{"compound": "orthorhombic H4 Pd1 Sr1", "space_group": "Immm, no. 71", "method": "DFT (PBEsol)", "mean atomic volume [Å^3/atom]": 11.8}
{"compound": "tetragonal Al2 Cu1 Ru3", "space_group": "P4/mmm, no. 123", "method": "DFT (PBEsol)", "mean atomic volume [Å^3/atom]": 13.0}
{"compound": "tetragonal Ni1 Ru1 Y2", "space_group": "P4/mmm, no. 123", "method": "hybrid DFT (HSE06)", "mean atomic volume [Å^3/atom]": 19.3}
{"compound": "chalcopyrite ZnSiP2", "space_group": "I-42d", "system": "-3% uniaxial strain along [110]", "method": "hybrid DFT (HSE06)", "mean atomic volume [Å^3/atom]": 18.7}
{"compound": "trigonal S2 Se4 Sn3", "space_group": "P-3m1, no. 164", "method": "r2SCAN+rVV10", "mean atomic volume [Å^3/atom]": 25.3}
{"compound": "hexagonal Pt1 Zn1 Zr1", "space_group": "P-62m, no. 189", "method": "SevenNet-0 (machine-learned potential)", "mean atomic volume [Å^3/atom]": 17.7}
{"compound": "L12 TaRh3", "space_group": "Pm-3m, no. 221", "system": "-3.6% axial strain in the [110] direction", "method": "DFT (r2SCAN)", "mean atomic volume [Å^3/atom]": 14.2, "experimental value": "unstrained TaRh3 (Pm-3m): volume = 14.38 Å³/atom (diffraction)"}
{"compound": "tetragonal Ge4 Hf1 Sb4 Zr3", "space_group": "I4mm, no. 107", "method": "DFT (PBEsol)", "mean atomic volume [Å^3/atom]": 20.5}
{"compound": "orthorhombic ordered Ba0.5Sr0.5", "space_group": "Cmmm, no. 65", "method": "DFT-LDA", "mean atomic volume [Å^3/atom]": 50.7}
{"compound": "tetragonal ordered GaP0.5Sb0.5", "space_group": "I-42d, no. 122", "method": "DFT (r2SCAN)", "mean atomic volume [Å^3/atom]": 24.1}
{"compound": "Ba2Sb", "space_group": "I4/mmm", "method": "PET-MAD-S 1.6 (machine-learned potential)", "mean atomic volume [Å^3/atom]": 42.8}
{"compound": "half-Heusler ZrPdSn", "method": "HSE12s", "mean atomic volume [Å^3/atom]": 21.1, "experimental value": "volume = 21.05 Å³/atom (diffraction)"}
{"compound": "hexagonal Cu1 Ge1 Sr1", "space_group": "P63/mmc, no. 194", "system": "(11-20) in-plane biaxial strain of +0.8%", "method": "DFT (r2SCAN)", "mean atomic volume [Å^3/atom]": 23.6}
{"compound": "rhombohedral aluminum monoxycarbide", "space_group": "R-3m, no. 166", "method": "vdW-DF", "mean atomic volume [Å^3/atom]": 10.4}
{"compound": "monoclinic Pd2 Ta1", "space_group": "C2/m, no. 12", "method": "DFT (r2SCAN)", "mean atomic volume [Å^3/atom]": 15.5, "experimental value": "Pd2 Ta1 (Immm): volume = 15.36 Å³/atom (diffraction)"}
{"compound": "monoclinic Ca1 Cd1 Cl1 I1 O2 Pb1", "space_group": "Cm, no. 8", "method": "r2SCAN+rVV10", "mean atomic volume [Å^3/atom]": 22.7}
{"compound": "monoclinic In1 O4 W1", "space_group": "P21/c, no. 14", "system": "-1.2% axial strain in the [100] direction", "method": "SevenNet-0 (machine-learned potential)", "mean atomic volume [Å^3/atom]": 12.7}
{"compound": "rhombohedral As4 Cd3 Hg1 Sb4", "space_group": "R3m, no. 160", "system": "(0001) in-plane biaxial strain of +4.5%", "method": "CHGNet 0.3.0 (machine-learned potential)", "remark": "doubtful: it relaxed to a cell whose proportions differ from the given one's by over 8%", "mean atomic volume [Å^3/atom]": 28.6}
{"compound": "Ca3MgO4", "space_group": "Pmmm", "method": "DFT (PBEsol)", "mean atomic volume [Å^3/atom]": 12.6}
{"compound": "Ga2Al2Sb3P7", "space_group": "Imm2", "method": "DFT (r2SCAN)", "mean atomic volume [Å^3/atom]": 23.6}
{"compound": "tetragonal Ba4 Hf3 O12 Zr1", "space_group": "P4/mmm, no. 123", "method": "DFT (r2SCAN)", "mean atomic volume [Å^3/atom]": 14.7}
{"compound": "orthorhombic Be2 Cd1 S2 Se1", "space_group": "Imm2, no. 44", "system": "+0.8% axial strain in the [100] direction", "method": "DFT (r2SCAN)", "mean atomic volume [Å^3/atom]": 18.4}
{"compound": "rock-salt SrO", "space_group": "Fm-3m", "system": "-0.8% biaxial strain in the (001) plane", "method": "r2SCAN+D3(BJ)-ATM", "mean atomic volume [Å^3/atom]": 16.8, "experimental value": "unstrained SrO (Fm-3m): volume = 17.01 Å³/atom (diffraction)"}
{"compound": "cubic aluminum nitride", "space_group": "F-43m, no. 216", "system": "(001) in-plane biaxial strain of +2%", "method": "DFT-LDA", "mean atomic volume [Å^3/atom]": 10.3, "experimental value": "unstrained AlN (P63mc): volume = 10.43 Å³/atom (diffraction)"}
{"compound": "cubic Mg1 Mo2 O4", "space_group": "Fd-3m, no. 227", "system": "at a pressure of 12 GPa", "method": "BLYP", "mean atomic volume [Å^3/atom]": 11.0}
{"compound": "BaRaSe2", "space_group": "Pmmn", "system": "2 + 2 superlattice", "method": "GAM", "mean atomic volume [Å^3/atom]": 40.4}
{"compound": "hexagonal Au1 Nd2 Si2 Zn1", "space_group": "P-6m2, no. 187", "system": "at a pressure of 2 GPa", "method": "DFT (r2SCAN)", "mean atomic volume [Å^3/atom]": 22.0}
{"compound": "trigonal O6 Si2 Zr1", "space_group": "P-31m, no. 162", "method": "DFT-LDA", "mean atomic volume [Å^3/atom]": 9.2}
{"compound": "HfTa2W3", "space_group": "Cmm2", "method": "HISS+SOC", "mean atomic volume [Å^3/atom]": 17.4}
{"compound": "orthorhombic Al2 Ir6 Zn3 Zr1", "space_group": "Immm, no. 71", "system": "(100) in-plane biaxial strain of +1.5%", "method": "PET-OMat-S (machine-learned potential)", "mean atomic volume [Å^3/atom]": 14.8}
{"compound": "KBiSTe", "space_group": "R3m", "method": "vdW-DF3-opt2", "mean atomic volume [Å^3/atom]": 31.3}
{"compound": "hexagonal diamond silicon", "system": "+0.5% axial strain in the [0001] direction", "method": "HSE12", "mean atomic volume [Å^3/atom]": 20.0, "experimental value": "unstrained Si (Fd-3m): volume = 20.02 Å³/atom (298 K, diffraction)"}